Calculated properties

| Formula | Symmetry | System | expt. | Functional | Calculated smallest valence-to-conduction band gap at the same k-point [eV] |
|---|---|---|---|---|---|
| PbTiO3 | P4mm | +3% biaxial strain in the (001) plane, other dimensions held | - | r2SCAN0 | 4.473 |
| KLaS₂ | R3̄m | - | - | HSE06@PBE | 3.843 |
| ScAlN₂ | P3m1 | ε_biax = +2.4% in the (0001) plane | - | HSE06 | 4.021 |
| zinc-blende BeSe | - | - | smallest direct gap 5.5 eV (zincblende, direct gap at zone centre) | GW (G₀W₀@PBE) | 5.835 |
| BeZnS2 | P-4m2 | - | - | HSEsol | 4.064 |
| rhombohedral YOF | R3̄m | - | band gap 7.2 eV (powder) | HSE06@PBE | 6.843 |
| BeO | P4₂/mnm | - | BeO (P63mc): band gap 10.5 eV (300 K, average over anisotropy) | HSEsol | 9.007 |
| BeCdSeTe | Pmm2 | - | - | HSE06@PBE | 1.796 |